DFT results

MACE-MPA-0 (machine-learned potential) gives tetragonal Hg2SeTe (space group I-42d) a volume of 34 Å³ per atom.

r²SCAN predicts that Bi_Ge in monoclinic GeLi2S4Zn (space group Pc) (sublattice concentration 1/4) has a lattice constant a of 6.316 Å, a lattice constant b of 6.637 Å, a lattice constant c of 10.09 Å, a mean distance from the doped site to its 4 nearest neighbours of 2.576 Å and a change in volume per atom of 3.162 %.

HSE gives neutral S_Se in tetragonal Pb2S3SeSn2 (space group P4mm) (32 atoms/cell) a calculated gap between filled and empty levels of 0.762 eV.

MS-PBEl predicts that the orthorhombic Cd2SSe(010) surface (space group Pmmn) (thickness t = 11.0 Å) has an electron affinity of 4.7 eV.

r²SCAN predicts that orthorhombic BaF4H2O2Te (space group Pmn21) has a volume of 14 Å³ per atom.

MACE-MPA-0 (machine-learned potential) gives a neutral Ti-on-Te antisite in TiPd9Te2 (space group P4/mmm) (24-atom cell, from the pure elements) a defect formation energy of -1.5 eV.

r²SCAN predicts that the (100) surface of ScZr2In3 (space group Cmmm) (13.2 Å film) has a surface energy of 1.2 J/m².

LMBJ predicts that orthorhombic Al2Se3 (space group Cmc21) has a mean electron mass of 0.60 electron masses.

r2SCAN+rVV10 predicts that the (010) surface of Sc3InGaN5 (space group Imm2) (9.0 Å film) has a calculated smallest direct gap of 1.345 eV.

r²SCAN gives neutral Ga_Hf in tetragonal Ga5HfSc2 (space group I4mm) (64 atoms/cell) a density of states within about 0.4 eV of the Fermi level of 0.432 states/eV per atom.

r²SCAN predicts that the tetragonal SnTa8(100) surface (space group I4/mmm) (thickness t = 19.6 Å) has a mean distance to the nearest neighbour of 2.812 Å, a distance between the film's outermost nuclei of 17.84 Å and a shortest distance between two atoms of 2.663 Å.

r²SCAN predicts that Au_Rh in cubic Rh3V (space group Pm-3m) (sublattice concentration 1/24) has a substitution energy of 0.8 eV.

MACE-MPA-0 (machine-learned potential) gives tetragonal Ag2LaZn2 (space group I4/mmm) a lowest optical phonon at the zone centre (negative if imaginary) of 66.90 cm⁻¹.

HSE gives a neutral H interstitial in TiTaMo2 (space group P4mm) (32-atom cell) a density of states within about 0.4 eV of the Fermi level of 0.760 states/eV per atom.

HISS+SOC gives hexagonal As2CoHfY (space group P63mc) a calculated band gap of 0.2 eV.

r2SCAN-L gives P substituting for O in cubic perovskite SrFeO3 (space group Pm-3m) (1 in 24) (remark: doubtful) a spin polarisation near the Fermi level of -44.99 %.

r²SCAN gives the rhombohedral O3V2(11-20) surface (space group R-3) (thickness t = 7.2 Å) (remark: doubtful) a net moment of 0.5 μB per atom.

MACE-MPA-0 (machine-learned potential) gives NaLi2Ba3SbBi2 (space group Amm2) a bulk modulus of 23 GPa.

B1WC gives neutral V_Al in hexagonal Al2As2Sr (space group P63/mmc) (40 atoms/cell) (remark: doubtful) a net spin moment of the cell of 0.500 μB and a largest spin moment on one atom of 0.018 μB.

HSEsol gives monoclinic CaF6Mn (space group C2/m) (remark: doubtful) a hole mass (harmonic mean over directions) of 5.581 m_e.

MS-B86bl predicts that Mg2ScTiRh2Pt2 (space group P-42m) (remark: doubtful: it includes the strain energy of another functional's geometry) has an energy of formation of -0.9 eV per atom.

r²SCAN gives tetragonal Cr2FeRuV12 (space group I4/mmm) (remark: doubtful: two programs disagree under PBEsol) a refractive index at 589 nm of 3.749, an extinction coefficient at 589 nm of 4.028, a refractive index at 193 nm of 0.669 and an extinction coefficient at 193 nm of 2.434.

DFT-LDA predicts that Hf13Re2Te10 (space group P1) (close pair) has a density of states within about 0.4 eV of the Fermi level of 0.482 states/eV per atom.

GGA-PBEsol predicts that P_O (next to 1 Te) in gamma-O2Te (sublattice concentration 1/16) has a substitution energy of 4.2 eV.

BEEF-vdW predicts that the hexagonal Al3Hf2Ru(10-10) surface (space group P63/mmc) (thickness t = 9.0 Å) (remark: doubtful: it includes the strain energy of another functional's geometry) has a surface energy of 1.8 J/m².

MACE-MPA-0 (machine-learned potential) predicts that neutral V_Cr in tetragonal Co2CrFe (space group P4/mmm) (32-atom simulation cell, with respect to the elemental phases) has a defect formation energy of 1.8 eV.

HSE03 predicts that the tetragonal Al5Co2Ta(100) surface (space group I4/mmm) (thickness t = 3.9 Å) (remark: doubtful: it includes the strain energy of another functional's geometry) has a surface energy of 1.9 J/m².

GGA-PBEsol gives scheelite LaNbO4 a volume of 14 Å³ per atom. As measured, LaNbO4 (C2/c) has a volume of 13.85 Å³/atom (diffraction).

r²SCAN predicts that neutral As_i in rhombohedral As6BaSr8 (space group R-3) (30 atoms/cell) has a net spin moment of the cell of 0.999 μB and a largest spin moment on one atom of 0.158 μB.

HSEsol predicts that the rhombohedral CaO3Zr(11-20) surface (space group R3c) (thickness t = 8.4 Å) has a calculated band gap of 5.1 eV.

PBEsol+SOC gives the tetragonal GdIr2Si2(100) surface (space group I4/mmm) (thickness t = 4.0 Å) (remark: not the ground state) a calculated band gap of 0.0 eV.

HSE predicts that the (100) surface of CaAl2Se4 (space group I422) (7.4 Å film) has an ionization potential of 6.9 eV.